DFT results

1. Hf₂N (P4₂/mnm, no. 136): optB88-vdW V/N 15.4 Å^3/atom
2. Zr3S4Te2 (P-3m1), +1% biaxial strain in the (0001) plane: r²SCAN+rVV10 V/N 25.9 Å^3/atom
3. ZrTeS4 (P2/m): HSE06+D3 V/N 24.2 Å^3/atom
4. Ag₂Ru₄MoW (Amm2, no. 38): DFT-r2SCAN V/N 14.8 Å^3/atom
5. Ca₂SrNSb (P4/mmm, no. 123): DFT (LDA) V/N 23.1 Å^3/atom
6. SnInMg₂Sr (I4mm, no. 107): PET-OMAD-S (machine-learned potential) V/N 27.3 Å^3/atom
7. B1 BaO, (110) biaxial strain, ε = -0.5%: DFT-r2SCAN V/N 21.2 Å^3/atom
8. Au₄Rh₅ (I4/mmm, no. 139): DFT-r2SCAN V/N 15.5 Å^3/atom
9. MoNbTi₂N₂ (P4mm, no. 99): DFT-r2SCAN V/N 12.3 Å^3/atom
10. Ag₅Sr (P6/mmm, no. 191), (112̄0) biaxial strain, ε = +3%: DFT-HSE06 V/N 23.0 Å^3/atom [experiment: unstrained Ag5Sr (P6/mmm): volume = 21.29 Å³/atom (diffraction)]
11. CaBaLi₂P₂ (P3̄m1, no. 164): optB88-vdW V/N 22.2 Å^3/atom
12. Al₂GaP₂As (I4̄m2, no. 119), uniaxial [110] strain of +4.5%: rSCAN V/N 21.6 Å^3/atom
13. Pb2SnSSe2 (Fmm2): rev-vdW-DF2 V/N 27.6 Å^3/atom
14. CoAl4 (I4/m): DFT-PBEsol V/N 13.9 Å^3/atom
15. CaF2-type NiSi₂, uniaxial [110] strain of +3%: DFT-r2SCAN V/N 13.1 Å^3/atom [experiment: unstrained NiSi2 (Fm-3m): volume = 13.17 Å³/atom (diffraction)]
16. CuRh₂Ta (Fm3̄m, no. 225): DFT-PBEsol V/N 14.0 Å^3/atom
17. Co4S3OCl4 (P3m1): BEEF-vdW V/N 18.1 Å^3/atom
18. Cu₂Ba (P6/mmm, no. 191): DFT (LDA) V/N 22.5 Å^3/atom
19. BaAu2Si2 (I4/mmm): DFT-r2SCAN V/N 21.3 Å^3/atom
20. GaInAl₂N₄ (Amm2, no. 38): DFT-PBEsol V/N 11.9 Å^3/atom
21. SnLiP (P6₃mc, no. 186): DFT-r2SCAN V/N 20.7 Å^3/atom
22. Ir₁₀VTa (C2/m, no. 12): PET-OMat-S (machine-learned potential) V/N 14.6 Å^3/atom
23. ordered Sn₀.₅Si₂.₅As₄ (Pm, no. 6): DFT-r2SCAN V/N 24.0 Å^3/atom
24. NbV₄Ge₄ (I4/m, no. 87): DFT-PBEsol V/N 15.0 Å^3/atom
25. RuIrCaGe₂ (I4̄m2, no. 119): DFT-PBEsol V/N 17.7 Å^3/atom
26. HfZr2GeO8 (I-42m): DFT-r2SCAN V/N 10.9 Å^3/atom
27. CdI2-type PdTe₂, uniaxial [112̄0] strain of +1%: SevenNet-l3i5 (machine-learned potential) V/N 25.3 Å^3/atom [experiment: unstrained PdTe2 (P-3m1): volume = 23.90 Å³/atom (113 K, diffraction)]
28. ScPt6In (P4/mmm): DFT-r2SCAN V/N 16.0 Å^3/atom
29. omega-phase Nb: r²SCAN+SOC V/N 18.4 Å^3/atom [experiment: Nb (Im-3m): volume = 18.07 Å³/atom (diffraction)]
30. PdNb₂C (R3̄m, no. 166): DFT-r2SCAN V/N 14.4 Å^3/atom
31. TlRbO (R3m, no. 160): r²SCAN+D3(BJ)-ATM V/N 23.8 Å^3/atom
32. AlGaZn₃S₆ (R3m, no. 160): PET-OMAD-S+D3(BJ) (machine-learned potential) V/N 18.5 Å^3/atom